DFT results

hexagonal Y₂Zn₆Ge₃ in P6̄2m
functional: r2SCAN
mean atomic volume: 17.8 A^3/atom

monoclinic Ba₃AlGaGeSi in Cc
functional: PBEsol
mean atomic volume: 30.4 A^3/atom

Ti4SnN2O in Amm2
functional: MACE-MPA-0 (machine-learned potential)
mean atomic volume: 11.9 A^3/atom

antiperovskite Na₃TeH
functional: r²SCANh
mean atomic volume: 20.8 A^3/atom

tetragonal AgIn₆Bi in P4/mmm
functional: HSE06
mean atomic volume: 26.2 A^3/atom

orthorhombic MoNi₂ in Cmcm
functional: r2SCAN
mean atomic volume: 12.0 A^3/atom

ZnO in I4cm
functional: r2SCAN
mean atomic volume: 13.2 A^3/atom
experiment: ZnO (P63mc): volume = 11.90 Å³/atom (298 K, diffraction)

monoclinic Hf₂ZrSe₆ in C2/m
functional: r²SCAN+D3(BJ)
mean atomic volume: 25.2 A^3/atom

monoclinic Mn₂Co₈Al₅In in P2/m
functional: SevenNet-0 (machine-learned potential)
mean atomic volume: 12.0 A^3/atom

tetragonal CaZrIr₂Al in I4̄m2
functional: PBEsol
mean atomic volume: 19.8 A^3/atom

monoclinic W₃TaNb₂Pt₆ in C2/m
functional: PET-OMat-S (machine-learned potential)
mean atomic volume: 16.0 A^3/atom

trigonal barium nitride hydride in P3̄m1
functional: PBEsol
mean atomic volume: 22.1 A^3/atom
experiment: Ba2NH (R-3m): volume = 23.97 Å³/atom (293 K, diffraction)